{"formula": "ZnWO₆Te", "sg": "P3", "xc": "r2SCAN meta-GGA", "mean atomic volume [A^3/atom]": 13}
{"formula": "Na2MgSnSe4", "sg": "Pmn21", "xc": "r2SCAN+rVV10", "mean atomic volume [A^3/atom]": 30}
{"formula": "Ca3Lu4Pt3", "sg": "P63mc", "xc": "DFT (PBE)", "magnetic moment [μB per atom]": 0.0}
{"formula": "BiTlMg", "sg": "Pnma", "xc": "r2SCAN+rVV10", "E_form [eV per atom]": -0.2}
{"formula": "PbPd₂Ba₅", "sg": "I4/mcm", "xc": "r2SCAN meta-GGA", "computed band gap [eV]": 0.0}
{"formula": "VO", "sg": "C2/m", "case": "transition: Néel", "xc": "r2SCAN linear response, mean field", "linear-response MFA antiferromagnetic transition temperature T_N [K]": 1378}
{"formula": "Ag₅TlSe₃", "sg": "P4/nbm", "xc": "r2SCAN+rVV10", "E_form [eV per atom]": -0.2}
{"formula": "ReRuO₄", "sg": "I4₁md", "xc": "r2SCAN meta-GGA", "E_form [eV per atom]": -1.4}
{"formula": "Pd₂KTe₃", "sg": "R3̄m", "xc": "r2SCAN meta-GGA", "magnetic moment [μB per atom]": 0.0}
{"formula": "MnSb2O6", "sg": "P-31m", "xc": "HSE06 hybrid DFT", "computed minimum direct band gap [eV]": 2.84, "experiment": "MnSb2O6 (P321): band gap 1.78 eV (nanostructure, photoacoustic spectroscopy)"}
{"formula": "CoZrAs", "sg": "F4̄3m", "xc": "DFT (PBE)", "computed band gap [eV]": 1.2}
{"formula": "NaIO₃", "sg": "R3c", "xc": "r2SCAN+rVV10", "E_form [eV per atom]": -1.0, "experiment": "NaIO3 (Pnma): formation enthalpy -481.8 kJ/mol (298.15 K, National Bureau of Standards evaluation of thermochemical measurements)"}
{"formula": "ZnNaP", "sg": "P4/nmm", "xc": "LAK", "crystal density [g/cc]": 3.51, "decomposition energy (negative if stable) [meV/atom]": 28}
{"formula": "V₃O₅", "sg": "Cmc2₁", "xc": "r2SCAN+U", "max. atomic moment [μ_B]": 1.45, "saturation magnetic polarisation Js [T]": 0.65, "energy of the lowest non-ferromagnetic order relative to the ferromagnetic state [meV per magnetic atom]": 2, "experiment": "V3O5 (P2/c): ordered moment 0.67 μB (for V, 1.5 K, neutron powder diffraction)"}
{"formula": "SrY2BeO5", "sg": "I4/mcm", "xc": "DFT (PBE)", "crystal density [g/cc]": 5.46, "decomposition energy (negative if stable) [meV/atom]": 30, "E_coh [eV per atom]": 6.43}
{"formula": "HfAg₂Tl₂Se₄", "sg": "C2/m", "xc": "HSE06 hybrid DFT", "computed minimum direct band gap [eV]": 1.22}